Calculated properties

r²SCAN with spin–orbit coupling gives FePt2Ag in R-3m an anisotropy constant K of -0.98 MJ/m³ and a magnetocrystalline energy of -0.37 meV per magnetic atom.
r²SCAN gives LiIrGe in P4/nmm a modulus of the iridium nuclear quadrupole coupling e²Qq/h of 459 MHz and a highest-frequency Ir NQR line of 229 MHz.
r²SCAN with spin–orbit coupling predicts that Rb3Mn2Br7 in I4/mmm has a μ_orb of Mn (spins ∥ c) of 0.013 Bohr magnetons and an orbital magnetic moment of manganese with spins along [1 −1 0] of 0.014 Bohr magnetons.
r²SCAN+rVV10 gives CuPt-ordered In0.5Ga0.5As an rms thermal displacement of In atoms parallel to c at 298 K of 0.109 Å, a u_rms of In perpendicular to c at 298 K of 0.115 Å, an rms thermal displacement of Ga atoms parallel to c at 298 K of 0.104 Å, a u_rms of Ga perpendicular to c at 298 K of 0.103 Å, an rms thermal displacement of As atoms parallel to c at 298 K of 0.099 Å and a u_rms of As perpendicular to c at 298 K of 0.102 Å.
r²SCAN+U+rVV10 predicts that V3OF11 in P21 has a convex hull distance ΔE_hull of 13 meV per atom.
r²SCAN predicts that Mg3Ru2Ga3 in P-62m has a stiffness coefficient c44 of 13.0 GPa.
r²SCAN+U gives KHgCrF6 in P-31c a modulus of the mercury nuclear quadrupole coupling e²Qq/h of 148 MHz and a highest-frequency Hg NQR line of 74.0 MHz.
r²SCAN predicts that Mg4RuIrSi2 in P-6m2 has a visible transmittance T_vis at a film thickness of 10 nm of 30 %.
r²SCAN gives ZrTiNb in Pm a total magnetic moment per atom of 0.00 Bohr magnetons per atom.
r²SCAN+U predicts that AgCuCoF6 in P-31c has a total magnetic moment per atom of 0.00 Bohr magnetons per atom.
r²SCAN predicts that amorphous Al2O3 on InGaSb2 (remark: a learned potential made the glass; this method failed its lab check) has a gate dielectric density of 3.015 g/cm3 and an ε∞ of the gate dielectric of 2.713.
HSE06 with a spin-orbit shift predicts that the 2D heterostructure Bi2Te2Se/HfNI (remark: unreliable, as it has next to no gap) has a calculated band gap of HfNI of 1.367 eV and a calculated band gap of Bi2Te2Se of 0.506 eV.
r²SCAN gives CoRhPt6 in P4/mmm an average volume of cobalt atoms by Bader partitioning of 9.8 Å³, an average volume of rhodium atoms by Bader partitioning of 13.4 Å³ and an average volume of platinum atoms by Bader partitioning of 15.8 Å³.
r²SCAN+rVV10 predicts that NaAuNpSe3 in Cmcm has a Vzz at the Au nucleus of -10.3 ×10²¹ V/m² and an asymmetry parameter η of the Au EFG tensor of 0.33.
r²SCAN with HSE06 band edges predicts that antisite Br on the O sublattice (Br(O)) in barium hydroxybromide in Pnma (in the growth that favours it most) has an E_form at the VBM (q = +1) of -1.78 eV.
r²SCAN with HSE06 band edges gives antisite As on the Hf sublattice (As(Hf)) in NASICON-type NaHf2(AsO4)3 (in the growth that favours it most) (remark: further charges may be stable) a defect formation energy at mid-gap of 1.38 eV.
r²SCAN with HSE06 band edges gives N at the O position (N(O)) in Ba2SrSeO6 in Fm-3m (in the growth that favours it most) an E_form at the VBM (q = +2) of 1.41 eV.
r²SCAN predicts that the Mössbauer hyperfine parameters of 197Au in Li2AuNpO6 in C2/m has a quadrupole splitting ΔEQ of Au of 1.32 mm/s, a Vzz at the Au nucleus of 11.9 ×10²¹ V/m² and an asymmetry parameter η of the Au EFG tensor of 0.55.
r²SCAN predicts that the Mössbauer hyperfine parameters of 197Au in MgAuZn in I4mm has a quadrupole splitting ΔEQ of Au of -1.66 mm/s, a Vzz at the Au nucleus of -15.7 ×10²¹ V/m² and an asymmetry parameter η of the Au EFG tensor of 0.00.
r²SCAN+rVV10 shifted to the HSE06 gap gives ordered Cs0.5Rb0.5ZnSb in P-3m1 a direct contribution to the absorption coefficient at 589 nm of 16 per μm.
HSE06 with spin–orbit coupling gives Sn2O(CN2) in Pccn a σ/τ at zero doping and T = 900 K of 2.2e-05 ×10¹⁸ per Ω m s.
r²SCAN with HSE06 band edges gives antisite Ti on the Zn sublattice (Ti(Zn)) in ZnTi(BO3)2 in P21/c (in the growth that favours it most) (remark: further charges may be stable) an E_form at the VBM (q = 0) of 0.18 eV.
r²SCAN with HSE06 band edges predicts that Nb at the Ti position (Nb(Ti)) in TiSnO4 in Cm (site 2a at 0.34 0 0.82, in the growth that favours it most) (remark: further charges may be stable) has a defect formation energy at mid-gap of -1.01 eV.
r²SCAN with spin–orbit coupling predicts that NiCo2IrSe8 in P2/m has an anisotropy constant K of 0.11 MJ/m³ and a magnetocrystalline energy of 0.051 meV per magnetic atom.
r²SCAN with spin–orbit coupling predicts that Hf5MnRu4 in P4/mmm has an anisotropy constant K of 0.12 MJ/m³ and a magnetocrystalline energy of 0.13 meV per magnetic atom.
r²SCAN gives huntite CaMg3(CO3)4 (at 300 K) a κph of 4.4 W/(m·K), a κL (isotopically pure) of 4.4 W/(m·K), a lattice contribution to the thermal conductivity with 100 nm grains of 3.7 W/(m·K), a lattice heat diffusivity of 1.8 mm²/s and a heat-capacity-weighted anharmonic linewidth-to-frequency ratio in percent of 1.8.
r²SCAN+rVV10 predicts that CsAuUTe3 in Cmcm has a modulus of the gold nuclear quadrupole coupling e²Qq/h of 66.1 MHz and a highest-frequency Au NQR line of 33.2 MHz.
revTPSS gives half-Heusler YNiSb an average volume per atom of 20.7 Å³ per atom. Experiment gives it a volume of 20.96 Å³/atom (diffraction).
r²SCAN with spin–orbit coupling predicts that BaB2Se6 in Cmce has a S_undoped(900 K) of 82 μV/K.
r²SCAN gives Y2ScZnC in P4/mmm a ħω_p of 1.55 eV, a root-mean-square Fermi velocity of 1.79 ×10⁵ m/s, an interconnect figure of merit ρλ of 43.1 ×10⁻¹⁶ Ω m², a smallest intraband plasma frequency of 1.31 eV, a maximum plasma energy ħω_p of 1.94 eV and a resistivity–mean free path product along the best axis of 31.6 ×10⁻¹⁶ Ω m².
G0W0 from PBE predicts that iridarsenite (IrAs2) in P21/c (on the r2SCAN structure) has a calculated bandgap of 1.08 eV. Experiment gives it an optical gap of 1.0 eV (298 K, approximate).
r²SCAN with HSE06 band edges gives W at the Nb position (W(Nb)) in fergusonite lutetium niobate (in the growth that favours it most) a defect formation energy at mid-gap of -0.93 eV.